PbNiF6 (R-3) was studied in r2SCAN+U, where its V/N equals 13.4 Å3/atom. When it is measured, the volume is 13.71 Å³/atom (diffraction). Within Boltzmann equation in the hybrid HSE06, AgCd$_2$Se$_4$Tl (Cm) (remark: k-mesh untested) is found to have a HSE06 Boltzmann-transport lattice thermal conductivity anisotropy (highest/lowest direction) at 300 K of 1.29, a lowest directional lattice thermal conductivity at 300 K from the Boltzmann transport equation with HSE06 of 1.25 W/m-K and an average lattice thermal conductivity at 300 K from the Boltzmann transport equation (HSE06) of 1.44 W/m-K. La$_5$Se$_7$ (C2/m) was studied in DFT-r2SCAN, where its mass density equals 5.68 g cm⁻³, its formation energy ΔE$_{cp}$ relative to the most competing phases equals 21 meV/atom, its E$_{coh}$ per atom equals 5.43 eV per atom and its DOS(E$_F$) equals 0.16 per eV per atom. AgPt$_2$Se$_4$ (P2/m) was studied in r2SCAN+rVV10, where its mass density equals 8.79 g cm⁻³, its formation energy ΔE$_{cp}$ relative to the most competing phases equals 32 meV/atom and its E$_{coh}$ per atom equals 4.09 eV per atom. Within DFT-r2SCAN, the (114) face of Er1 Ni2 P2 (I4/mmm, no. 139) (treated as non-magnetic) is found to have an electron work function of 3.80 eV. Within DFT-HSE06, O$_{11}$Sr$_4$V$_4$ (Pm) is found to have a theoretical lowest direct bandgap of 1.28 eV. Within DFT-r2SCAN, ScSn$_2$ (I4$_1$/amd) is found to have a B$_0$ of 69 GPa. BaLu2Te4 (Pnma) was studied in DFT-r2SCAN, where its magnetic moment per atom equals 0.00 Bohr magnetons per atom. BaMgTe$_2$ (Pnma) was studied in r2SCAN+rVV10, where its shear elastic modulus equals 16 GPa and its Young's modulus of elasticity equals 41 GPa. AgOSc$_3$ (Imma) was studied in DFT-r2SCAN, where its enthalpy of formation equals -1.48 eV per atom. holmium orthophosphate (HoPO$_4$) (I4$_1$/amd) was studied in r2SCAN+rVV10, where its mass density equals 6.17 g cm⁻³ and its formation energy ΔE$_{cp}$ relative to the most competing phases equals -210 meV/atom. Within Boltzmann equation in r2SCAN, with K's mass set to 85.5, KO$_6$Te$_2$Y (Pnma) (temperature: 300, mass of: K, mass: 85.5) is found to have a directionally averaged κ$_L$ at 300 K from the r2SCAN phonon BTE with one element's mass altered of 0.84 W/m-K, a maximum directional κ$_L$ at 300 K from the r2SCAN phonon Boltzmann transport equation with one element's mass modified of 1.25 W/m-K, a r2SCAN BTE phonon thermal conductivity κ$_{ph}$ in the direction of poorest heat conduction at 300 K, with one element assigned a different mass of 0.60 W/m-K, a ratio of maximum to minimum directional lattice thermal conductivity at 300 K from the Boltzmann transport equation with r2SCAN and an altered atomic mass for one element of 2.07, a κ$_{lat}$ (avg., isotopically pure, 300 K, r2SCAN-BTE, mass of one element modified) of 0.85 W/m-K and a mean phonon Γ/ω at 300 K (r2SCAN BTE, atomic mass of one species altered) of 7.51 %. Within DFT-r2SCAN, Ba3(BO3)P (P63/mmc) is found to have a B$_0$ of 49 GPa. Cd$_2$MgSSe$_2$ (Cmc2$_1$) (temperature: 300) was studied in Boltzmann equation in the hybrid HSE06, where its Tr(κ$_{ph}$)/3 at 300 K at the HSE06 level equals 5.1 W/m-K, its lowest directional lattice thermal conductivity at 300 K from the Boltzmann transport equation with HSE06 equals 4.64 W/m-K, its HSE06 Boltzmann-transport lattice thermal conductivity anisotropy (highest/lowest direction) at 300 K equals 1.18, its average fractional linewidth Γ/ω at T = 300 K from the HSE06 phonon BTE equals 1.40 % and its coherence fraction κ$_C$/κ$_L$ at 300 K (HSE06, BTE) equals 2.00 %. LiBeAs (P4/nmm) was studied in Boltzmann equation in the hybrid HSE06, where its coherence fraction κ$_C$/κ$_L$ at 300 K (HSE06, BTE) equals 1.77 %, its HSE06 Boltzmann-transport lattice thermal conductivity anisotropy (highest/lowest direction) at 300 K equals 2.07, its lowest directional lattice thermal conductivity at 300 K from the Boltzmann transport equation with HSE06 equals 5.10 W/m-K, its average fractional linewidth Γ/ω at T = 300 K from the HSE06 phonon BTE equals 2.87 % and its Tr(κ$_{ph}$)/3 at 300 K at the HSE06 level equals 8.74 W/m-K. HgO$_3$V (P$\bar{1}$) was studied in r2SCAN+rVV10, where its enthalpy of formation equals -1.91 eV per atom. Within Boltzmann equation in r2SCAN+U, wolframite-type nickel(II) tungstate (remark: without scattering by spins) is found to have a lattice thermal conductivity anisotropy κ$_{max}$/κ$_{min}$ at 300 K (r2SCAN+U, BTE) of 1.79, a minimum over directions of the lattice thermal conductivity κ$_l$ at 300 K from Boltzmann transport using r2SCAN with a Hubbard U correction of 6.89 W/m-K, a κ$_l$,avg (300 K, phonon BTE, r2SCAN+U) of 9.22 W/m-K and an orientationally averaged lattice contribution to the thermal conductivity for a crystallite size of 20 nm at 300 K (DFT+U, r2SCAN functional) of 3.77 W/m-K. Within Boltzmann equation in r2SCAN, with Ga's mass set to 27, As$_2$Ga$_4$O$_9$ (Pbam) (temperature: 300, mass of: Ga, mass: 27.0) is found to have a relative coherence contribution to the lattice thermal conductivity at 300 K (BTE, r2SCAN, one element's mass changed) of 11.38 %, a Γ$_{4ph}$/Γ$_{total}$ of heat-carrying phonons at 300 K (r2SCAN, BTE, mass of one element changed) of 21.2 %, a phonon mean free path at 50% cumulative lattice thermal conductivity at 300 K (BTE, r2SCAN, one element's mass changed) of 49.0 nm, a κ$_L$ along a at 300 K (BTE, r2SCAN, one element's mass modified) of 4.94 W/m-K, a b-direction κ$_{ph}$ at 300 K from the Peierls–Boltzmann equation at the r²SCAN level, with one element assigned a different atomic mass of 5.50 W/m-K and a phonon thermal conductivity in the c direction at 300 K from the BTE with r2SCAN force constants and one element assigned a different mass of 7.54 W/m-K. Within DFT-r2SCAN, Ba$_3$Lu$_2$MoO$_9$ (P$\bar{3}$m1) is found to have an enthalpy of formation of -3.21 eV per atom. Ge$_2$LiPdY (I$\bar{4}$m2) was studied in DFT-r2SCAN, where its frequency of the highest optical mode at q = 0 neglecting LO–TO splitting equals 413 1/cm, its frequency of the lowest-lying optical mode equals 104 1/cm and its ν(Y) for oscillation in unison with its own images equals 117.5 1/cm. Al$_2$B$_2$Rh$_3$ (Cmmm) was studied in DFT-r2SCAN, where its shear elastic modulus equals 70 GPa and its Young's modulus of elasticity equals 189 GPa. Hf$_3$O$_{12}$Sc$_4$ (P$\bar{1}$) was studied in DFT-r2SCAN, where its shear elastic modulus equals 81 GPa and its Young's modulus of elasticity equals 214 GPa. Within DFT-r2SCAN, AgMg2GaS4 (I-42m) is found to have a lattice thermal conductivity along the most conductive direction at 300 K (BTE, r2SCAN) of 3.57 W/m-K. Ca$_4$In$_3$Li (R32) was studied in DFT-r2SCAN, where its shear elastic modulus equals 24 GPa and its Young's modulus of elasticity equals 59 GPa.